Simulation summary

Li₂SnN₂ [P-3m1, No. 164], v(Li)⁰, 45-atom cell, from the pure elements | AM05 | defect formation enthalpy ΔHf 2.3 eV
InS [R3m, No. 160] | PBE+D3(BJ) | volume per atom 26 Å³ per atom [measured: InS (Pnnm): volume = 23.29 Å³/atom (diffraction)]
In₃P₂As [P-3m1, No. 164], C(P), 1 in 8 | DFT (LDA) | electronic density of states near the Fermi level (within about 0.4 eV) 0.471 states/eV per atom
Au5Ag [C2/m], (100) surface, 7.2 Å film | DFT-PBE | workfunction 5.1 eV
MgCdZnO₃(100) slab [Imm2, No. 44], 8.3 Å film | DFT (LDA) | electron affinity 4.9 eV
Zr3CN2 [I4/mmm], (001) surface, 20.8 Å film | DFT-PBE (remark: doubtful: it includes the strain energy of another functional's geometry) | E_surf 1.1 J/m2
B₂PN [P-4m2, No. 115], O(N), 1 in 8 | PBE0 (remark: doubtful: the moment doesn't fit the electron count, so bands are partly filled on this k-mesh) | calculated largest energy gap near the Fermi level 0.417 eV | calculated occupied-unoccupied gap 0.000 eV | total magnetic moment per cell 0.750 μB | largest atomic spin magnetic moment 0.123 μB
ordered Ge₀.₅Si₀.₅O₂(001) slab [P2₁, No. 4], 7.1 Å film | HSE06@PBE | valence band maximum below the vacuum level 9.5 eV
Na3As-type Rb₃Sb | HSE06@PBE | calculated electronic band gap 0.7 eV [measured: Rb3Sb (cubic): band gap = 1.0 eV (p-type)]
InGaAlSb3 [Imm2] | PET-OMat-S+D3(BJ) (machine-learned potential) | ΔEf 0.0 eV atom⁻¹
NiFe [C2/m], (100) surface, 12.4 Å film | DFT (r2SCAN) | total magnetic moment per atom 1.8 μB per atom
Pb₃SSeTe(11-20) slab [P3m1, No. 156], 10.9 Å film | DFT-PBE | valence band maximum below the vacuum level 4.5 eV
ordered Sc₀.₅In₀.₅N(11-20) slab [P3m1, No. 156], 5.3 Å film | DFT-PBE (remark: doubtful: it includes the strain energy of another functional's geometry) | E_surf 1.5 J/m2
AlGa₂F₉ [P-3m1, No. 164] | DFT-PBEsol (remark: doubtful: the cell and its end members may not have kept one structure) | excess enthalpy over a mechanical mixture of Pm-3m AlF₃ and Pm-3m GaF₃ 4.177 meV per atom
Pt₃Ag [Cmmm, No. 65], v(Ag)⁰, under +0.5% of biaxial strain in the (110) plane, 32-atom cell | r2SCAN+SOC | electronic density of states near the Fermi level (within about 0.4 eV) 0.869 states/eV per atom
3R-MoSSe [R3m], sheet, 4 layers | PBE+D3(BJ) | cleaving energy 0.7 J/m2